Simulation summary

ScGa3N4 (space group P-43m) / DFT-LDA / mean atomic volume: 11.8 Å³/atom
Ru (space group R-3m) / r2SCAN meta-GGA / mean atomic volume: 13.5 Å³/atom; vs experiment: Ru (P63/mmc): volume = 13.55 Å³/atom (diffraction)
Bi3Sb2S (space group C2/m) / HSE06 hybrid DFT / mean atomic volume: 29.4 Å³/atom
BaPb4Te5 (space group Immm) / HSE06 hybrid DFT / mean atomic volume: 36.4 Å³/atom
Ni3Cu7 (space group C2/m) / DFT (PBEsol) / mean atomic volume: 11.0 Å³/atom
Pb6S2Te3Se (space group Cm) / DFT (PBEsol) / mean atomic volume: 29.8 Å³/atom
Co2Cu2In2BiSb (space group Pm) / vdW-DF3-opt2 / mean atomic volume: 17.2 Å³/atom
MoIr3 (space group P6_3/mmc) / MACE-MPA-0 (machine-learned potential) / mean atomic volume: 14.5 Å³/atom; vs experiment: volume = 14.29 Å³/atom (diffraction)
MgSc2Hf (space group P4/mmm) / DFT (PBEsol) / mean atomic volume: 22.6 Å³/atom
wurtzite AlN (space group P6_3mc) / r2SCAN meta-GGA / mean atomic volume: 10.4 Å³/atom; vs experiment: volume = 10.43 Å³/atom (diffraction)
ZnGeTe (space group P3m1) / MACE-MPA-0 (machine-learned potential) / mean atomic volume: 23.7 Å³/atom
Ni3Al3Ga (space group R-3m) / r2SCAN meta-GGA / mean atomic volume: 13.1 Å³/atom
LaBiO4 (space group C2/c) / DFT (PBEsol) / mean atomic volume: 14.7 Å³/atom
CaY2TiP4 (space group P2/m) / DFT (PBEsol) / mean atomic volume: 20.2 Å³/atom
Sc4NiCu3 (space group P4/mmm) / PET-OMat-S (machine-learned potential) / mean atomic volume: 16.8 Å³/atom
Na3CrSiCO7 (space group P21/m) / DFT (PBEsol) / mean atomic volume: 11.5 Å³/atom
FePt2Au (space group R-3m) / PET-OMat-S (machine-learned potential) / mean atomic volume: 15.4 Å³/atom
Rh5Ge3 (space group Pbam) / DFT (PBEsol) / mean atomic volume: 13.9 Å³/atom
MgSO4 (space group I4_1/amd) / HSE06 hybrid DFT / mean atomic volume: 10.3 Å³/atom; vs experiment: MgSO4 (Pnma): volume = 11.30 Å³/atom (4 K, diffraction)
BaCaS2 (space group P6_3/mmc) / r2SCAN meta-GGA / mean atomic volume: 27.5 Å³/atom
Ag2ClI (space group I-42d) / optPBE-vdW / mean atomic volume: 32.0 Å³/atom
LaGa3Al (space group I4mm) / r2SCAN meta-GGA / mean atomic volume: 20.7 Å³/atom
Ni2InSnBi2 (space group P4_2/mcm) / r2SCAN meta-GGA / mean atomic volume: 22.1 Å³/atom
Hf2RhAu3 (space group P4mm) / DFT (PBEsol) / mean atomic volume: 17.4 Å³/atom